* Ge2Si3 (space group P-1), As substituting for Ge (next to 2 Ge and 2 Si), 1 in 16: GFN1-xTB (tight binding) calculated widest band gap in the vicinity of the Fermi level 0.354 eV, calculated energy separation between the highest filled and lowest empty states 0.000 eV
* NbW2MoSe8 (space group Pmm2), P substituting for Se (site 1 of 4), 1 in 16: r2SCAN+D3(BJ) (remark: doubtful) average DOS within approximately ±0.4 eV of the Fermi level 0.354 states/eV per atom
* B2 AlIr, neutral iridium-on-aluminum antisite defect, in the aluminum-rich limit, using a cell of 32 atoms: DFT (PBE) (remark: doubtful: it includes the strain energy of another functional's geometry) formation energy 5.65 eV
* ZnCdGa4O8 (space group F-43m): revPBE (remark: doubtful: it includes the strain energy of another functional's geometry) ΔE_mix vs. Fd-3m CdGa2O4 and Fd-3m ZnGa2O4 11.46 meV atom⁻¹
* ordered InAs0.5Sb0.5 (space group P3m1), neutral native antimony interstitial, 36 atoms per supercell: DFT-LDA calculated energy separation between the highest filled and lowest empty states 0.000 eV
* Pt2Ir (001) surface (space group Immm), 4.2 Å thick: MACE-MPA-0 (machine-learned potential) E_surf 2.00 J m⁻²
* GeSb2Te4, Bi substituting for Sb (site 1 of 2) in a sheet, 1 in 8: HSE06@PBE calculated widest band gap in the vicinity of the Fermi level 0.643 eV, calculated energy separation between the highest filled and lowest empty states 0.643 eV
* TiSiO4 (space group Pnc2), neutral missing titanium atom, 24-atom cell, chemical potentials of the pure elements: r2SCAN meta-GGA (remark: doubtful: it includes the strain energy of another functional's geometry) formation energy 15.21 eV
* Si2CGe (11-20) surface (space group R3m), 3.5 Å thick: PW91 CBM depth below vacuum 4.07 eV
* AlNiY (10-10) surface (space group P-62m), 6.0 Å thick: DFT (PBE) average DOS within approximately ±0.2 eV of the Fermi level 0.869 states/eV per atom
* SiSn (space group F-43m), (110) surface, 6.4 Å film, hydrogen-capped: SevenNet-l3i5 (machine-learned potential) E_surf with the bulk solid and H2 molecules as reference states 0.535 J m⁻²
* Ir3WO8 (space group R-3): optB88-vdW (remark: doubtful: it includes the strain energy of another functional's geometry) ΔEf -1.35 eV/atom
* Al4CuW (110) surface (space group Cmme), 6.7 Å thick: DFT (PBEsol) average DOS within approximately ±0.2 eV of the Fermi level 0.631 states/eV per atom
* NiPdSi2 (space group Pmn2_1): DFT (PBE) average DOS within approximately ±0.4 eV of the Fermi level 0.288 states/eV per atom
* MoSSe (space group P-3m1), 2D sheet, 2 ML: HSE06@PBE calculated bandgap 1.44 eV; vs measured: MoSSe (P3m1): optical gap = 1.68 eV (film, 1 layer, photoluminescence)
* TiSe (space group Pnma), (001) surface, 12.3 Å film: DFT (PBE) electron work function 3.82 eV